Hf₄AgIn₃ (No. 139), +3% biaxial strain in the (100) plane | PBEsol | V/N: 20.7 Å³ per atom
CaAuSb (No. 186), +2.4% biaxial strain in the (10-10) plane | PBEsol | V/N: 24.4 Å³ per atom [experiment: unstrained CaAuSb (P63/mmc): volume = 23.85 Å³/atom (diffraction)]
Sc₄BiSe₃ (No. 65) | SevenNet-0 (machine-learned potential) | V/N: 22.5 Å³ per atom
Mg₃GeZn₃O₇ (No. 160) | PBEsol | V/N: 12.4 Å³ per atom
AsSe (P21/c) | rev-vdW-DF2 | V/N: 26.0 Å³ per atom [experiment: volume = 26.63 Å³/atom (diffraction)]
NaAgI₆ (No. 2), +1.5% biaxial strain in the (001) plane | AM05 (remark: doubtful: it relaxed to a cell whose proportions differ from the given one's by over 8%) | V/N: 40.9 Å³ per atom
GeSb (No. 160) | r²SCAN+rVV10 | V/N: 29.3 Å³ per atom
Al4Ru2CoCu (Amm2) | r2SCAN | V/N: 12.8 Å³ per atom
In2GaP2As (Imm2) | r2SCAN | V/N: 24.7 Å³ per atom
SnZrO₃ (No. 38) | PBEsol | V/N: 14.3 Å³ per atom
MgZr₃Ir₂NiIn₂ (No. 38) | r²SCAN+rVV10 | V/N: 18.1 Å³ per atom
Ag₄SiGeS₆ (No. 1) | PBEsol | V/N: 20.9 Å³ per atom
RhNiAgIn₃ (No. 38), -2% biaxial strain in the (001) plane | r2SCAN | V/N: 16.8 Å³ per atom
Sr₂LaTaO₆ (No. 12), -2% biaxial strain in the (001) plane | HSE06 | V/N: 14.8 Å³ per atom
Sr₃HfTiO₇ (No. 107), +1.5% biaxial strain in the (110) plane | r2SCAN | V/N: 14.1 Å³ per atom
SnV₂O₆ (No. 15) | r2SCAN | V/N: 11.3 Å³ per atom
hcp Ni | r2SCAN | V/N: 10.6 Å³ per atom [experiment: Ni (Fm-3m): volume = 10.94 Å³/atom (diffraction)]
Au₂PdAg (No. 225) | PBEsol | V/N: 16.3 Å³ per atom
CaPtGe2 (R-3m) | LDA | V/N: 19.1 Å³ per atom
CaHgGe (No. 129) | PET-MAD-S 1.6 (machine-learned potential) | V/N: 24.0 Å³ per atom
MnNi₅Fe₂ (No. 139) | MEAM (force field) | V/N: 11.4 Å³ per atom
Ta₅Al (No. 12) | MACE-MPA-0 (machine-learned potential) | V/N: 17.8 Å³ per atom
MgPd₅Al₄ (No. 123), -1% biaxial strain in the (100) plane | OFR2 | V/N: 14.3 Å³ per atom
Cr₂CdC (No. 8), spins parallel | LDA (remark: doubtful) | V/N: 11.7 Å³ per atom